Simulation summary

CuSe (F-43m) / r2SCAN / crystallographic density Dx: 5.872 g/cm³ / nearest-neighbor distance averaged over all atoms: 2.357 angstrom / length of lattice vector a: 5.443 angstrom / avg. NN distance at the Se site (4 neighbors): 2.357 angstrom; vs lab value: CuSe (klockmannite, P63/mmc): density 6.122 g/cm³ (298 K, X-ray density)
ZrNbO4 (P-4m2) / LDA / D(E) averaged from about 0.2 eV below to about 0.2 eV above EF: 0.636 states/eV per atom
TiCoBi (F-43m) / WC (remark: without LO-TO splitting) / highest optical phonon frequency at Γ: 229 1/cm
CsRbAgInCl6 (F-43m) / LDA / calculated Eg^dir: 0.616 eV
Ga3PAsSb (Imm2) / PET-MAD-S 1.6+D3(BJ) (machine-learned potential) (remark: without LO-TO splitting) / highest optical phonon frequency at Γ: 340 1/cm
Cd4SSe2Te (P3m1), +2% biaxial strain in the (0001) plane, other dimensions held / PET-OMAD-S (machine-learned potential) (remark: without LO-TO splitting) / highest optical phonon frequency at Γ: 256 1/cm
ordered Mg0.75Cd0.25O (Pm-3m), under biaxial strain of -1.5% in the (111) plane, other dimensions fixed / AM05 (remark: doubtful) / harmonic mean of the directional hole effective masses: 0.708 mₑ
Cs2PbSnF6 (P4/mmm) / mBJ / calculated VBM–CBM gap: 2.87 eV
Ti2CuAl (P4/mmm), under +5.4% shear between [001] and [110] / SevenNet-0 (machine-learned potential) / energy relative to the unstrained structure: 6.824 meV per atom / stress in shear: 2.729 GPa
ordered KI0.5Br0.5 (P4/mmm) / PBE+D3 / bulk modulus B: 14 GPa
MnFe2PdNi2 (Cm) / LDA / D(E) averaged from about 0.2 eV below to about 0.2 eV above EF: 1.080 states/eV per atom / spin polarization near the Fermi level: 16.18 % / highest spin moment of any atom: 2.863 μB
Sc3AlN (Pm-3m) / MACE-MPA-0 (machine-learned potential) / vL (polycrystal): 7.872 km/s / polycrystalline shear wave velocity: 4.838 km/s / θD from elastic constants: 616.7 K
thortveitite-type In2Si2O7, under biaxial strain of +3% in the (100) plane, other dimensions fixed / LDA / calculated Eg^dir: 2.544 eV
CdS (P63mc), on the lattice of HgS / r2SCAN / calculated Eg^dir: 1.501 eV; vs lab value: unstrained CdS (P63mc): band gap 2.42 eV
Sc2AgGeN4 (P-6m2) / PBEsol (remark: doubtful) / D(E) averaged from about 0.2 eV below to about 0.2 eV above EF: 0.200 states/eV per atom
YSc2InN4 (R-3m), under biaxial strain of +1% in the (10-10) plane / PBEsol / volume per atom: 12.5 Å3/atom
InN (P-6m2) / PBEsol / formation energy per atom: 0.53 eV atom⁻¹; vs lab value: InN (P63mc): formation enthalpy -0.104 eV/atom (298 K)
orthorhombic BaF2 (Pnma) / PBE / volume per atom: 18.7 Å3/atom; vs lab value: BaF2 (Fm-3m): volume 19.86 Å³/atom (diffraction)
ordered Ba0.5Ca0.5TiO3 (P4/mmm), keeping the BaCaHf2O6 lattice / PBE / nearest-neighbor distance averaged over all atoms: 2.217 angstrom / avg. NN distance at the Ti site (6 neighbors): 2.075 angstrom
InAl2P3 (P3m1) / PBE+D3(BJ) / harmonic mean of the directional hole effective masses: 0.306 mₑ
Pb2ZrSnO6 (Fm-3m) / PBEsol / lowest optical phonon frequency at Γ (imaginary shown as negative): -171.3 1/cm / ⟨ε∞⟩: 6.558 / zero-frequency electronic refractive index (directional average): 2.561 / birefringence (ne − no): 0.000
InNbO4 (Cmmm), under biaxial strain of +2% in the (001) plane, other dimensions fixed / LDA / CBM effective mass: 0.55 mₑ
eta-AuSn4 (Ccce), under biaxial strain of +1.5% in the (010) plane / r2SCAN / length of lattice vector a: 6.589 angstrom / b lattice parameter: 11.80 angstrom / cell parameter along the c axis: 6.633 angstrom / crystallographic density Dx: 8.650 g/cm³ / nearest-neighbor distance averaged over all atoms: 2.907 angstrom / d_min(Sn–first shell): 2.907 angstrom; vs lab value: AuSn4 (Ccce): a = 6.547, b = 11.757, c = 6.496 Å (X-ray diffraction, on the paper's own axes); unstrained AuSn4 (Aea2): density 8.931 g/cm³ (297.8 K, specific gravity of alloy at this composition)
Mg3CdZn2O6 (P3m1), external pressure of 2.5 GPa / PBE+D3(BJ) / calculated Eg^dir: 1.639 eV